- ordered Sc<sub>0.5</sub>Al<sub>0.5</sub>N (P4/mmm), biaxial ε<sub>∥</sub> = +2.4%, (100) plane: GW (G0W0@LDA) calculated minimum direct band gap 1.663 eV
- rock-salt ScBi (Fm-3m), +1% uniaxial strain along [111]: RPBE wavenumber of the lowest-lying optical phonon at the Brillouin zone centre (negative if imaginary) 171.4 cm⁻¹
- ZrSe2 (Fm-3m): LAK (remark: doubtful: it includes the strain energy of another functional's geometry) formation energy from the elements -1.10 eV per atom
- cubic SnK<sub>2</sub>Cl<sub>6</sub>: PBE cell parameter a 10.24 Å, crystallographic density D<sub>x</sub> 2.537 g/cm^3, average nearest-neighbor distance 2.723 Å, min. Cl–1NN distance 2.467 Å, maximum first-shell Cl–neighbour separation r<sub>max</sub> 2.467 Å; vs measured: a = 9.98 Å (K2PtCl6 type), density 2.71 g/cm³ (cubic)
- W2SSe3 (P-6m2), -2% uniaxial strain along [11-20]: LDA average volume per atom 18.6 Å³/atom
- Cd<sub>2</sub>PI (P3m1): HSE06 calculated minimum direct band gap 0.716 eV
- ordered Mo<sub>0.25</sub>W<sub>0.75</sub>S<sub>0.5</sub>Se<sub>1.5</sub>, 2D form, in-plane ε<sub>xx</sub> = ε<sub>yy</sub> = +2%: PBEsol (remark: doubtful) E<sub>vac</sub> − E<sub>CBM</sub> 4.11 eV
- HgHF (F-43m): HSE06@PBE calculated bandgap energy 1.71 eV
- Janus SnSSe: LDA average volume per atom 23.0 Å³/atom
- NiMnBa<sub>2</sub>O<sub>6</sub> (P4/mmm), -1% uniaxial strain parallel to [110]: PET-OMat-S (machine-learned potential) average volume per atom 13.1 Å³/atom
- Ga3B2NP4 (R3m), +6.75% shear strain between [0001] and [11-20]: HSE06 calculated minimum direct band gap 0.466 eV
- Ba2TiRuO6 (P4/mmm): PBEsol cell parameter a 3.950 Å, length of lattice vector c 7.983 Å, crystallographic density D<sub>x</sub> 6.925 g/cm^3, average nearest-neighbor distance 2.136 Å
- rock-salt GaN (Fm-3m): PBEsol incompressibility 232 GPa; vs measured: bulk modulus 208 GPa (NaCl type, high-pressure phase, equation-of-state fit, high-pressure X-ray diffraction)
- beta-InSe (P63/mmc), at 0.5 GPa: HSE06 calculated bandgap energy 1.05 eV; vs measured: InSe (P63/mmc) at ambient pressure: band gap 1.27 eV (300 K, optical absorption)
- Ni<sub>2</sub>FeRe (Pmmm): MACE-MPA-0 (machine-learned potential) (remark: not the ground state) average volume per atom 12.1 Å³/atom
- Ni: LDA (VWN) (remark: doubtful: the average over energy may be far from the value at the Fermi level itself, and can even change the other way) near-Fermi-level density of states (DOS, window half-width ≈ 0.4 eV) 2.171 states/eV per atom
- ZnSiN<sub>2</sub> (P3m1): PBE hole conductivity effective mass (directional harmonic mean) 0.589 m₀
- ordered WReS<sub>1.5</sub>Se<sub>2.5</sub> (P3m1): PBE+D3(BJ) crystallographic density D<sub>x</sub> 9.187 g/cm^3, average nearest-neighbor distance 2.476 Å, cell parameter a 3.193 Å, length of lattice vector c 25.20 Å, average distance from the Re site to its 6 nearest neighbors 2.501 Å
- hexagonal GaP, biaxial ε<sub>∥</sub> = -0.5%, (0001) plane: HSE06@PBE calculated bandgap energy 2.12 eV; vs measured: GaP (P63mc): band gap 2.19 eV (nanostructure, film, 10 K, photoluminescence excitation)
- ordered Hf<sub>0.5</sub>Ti<sub>0.5</sub>O<sub>2</sub> (P-42<sub>1</sub>m), +0.5% uniaxial strain parallel to [100]: PBE calculated minimum direct band gap 2.412 eV
- MgO (P4/nmm): PBE+D3(BJ) wavenumber of the lowest-lying optical phonon at the Brillouin zone centre (negative if imaginary) -174.6 cm⁻¹
- ordered Ba<sub>1.5</sub>Sr<sub>1.5</sub>MnN<sub>3</sub> (P-6), biaxial ε<sub>∥</sub> = +4.5%, (0001) plane: PBEsol total magnetic moment per atom 0.15 μB per atom
- ordered Sc<sub>0.5</sub>In<sub>0.5</sub>N (R-3m): WC wavenumber of the lowest-lying optical phonon at the Brillouin zone centre (negative if imaginary) 137.5 cm⁻¹
- PbSi<sub>3</sub>C<sub>2</sub>Ge<sub>2</sub> (Cmm2), -3% uniaxial strain parallel to [001]: WC calculated bandgap energy 0.00 eV
- ordered Ni<sub>2</sub>In<sub>1.5</sub>Al<sub>1.5</sub> (P2/m), +1.2% uniaxial strain parallel to [100]: PW91 near-Fermi-level density of states (DOS, window half-width ≈ 0.2 eV) 0.310 states/eV per atom
- Zn<sub>6</sub>S<sub>5</sub>Se (P3m1): PW91 effective mass of electrons 0.16 m₀
- Ga<sub>2</sub>Te<sub>3</sub>, 2D form: PBEsol work function Φ 5.12 eV
- ordered BaHf<sub>0.5</sub>Zr<sub>0.5</sub>O<sub>3</sub> (P4/mmm), pressure: 3 GPa: LDA (remark: doubtful) hole conductivity effective mass (directional harmonic mean) 1.155 m₀
- TiSi<sub>2</sub>O<sub>6</sub> (C222): PBEsol crystallographic density D<sub>x</sub> 2.344 g/cm^3, average nearest-neighbor distance 1.643 Å, cell parameter a 5.155 Å, lattice parameter b 9.434 Å, length of lattice vector c 5.826 Å
- HfSiC<sub>2</sub> (P3m1): r2SCAN (remark: doubtful) effective mass of electrons 0.74 m₀
- Al<sub>2</sub>GaP<sub>3</sub> (I-4m2), (100) biaxial strain, ε<sub>∥</sub> = +2%, ε<sub>⊥</sub> = 0: PBE0@PBE calculated minimum direct band gap 3.194 eV
- Pb4SnTe5 (C2/m): PBEsol (remark: doubtful) hole conductivity effective mass (directional harmonic mean) 0.090 m₀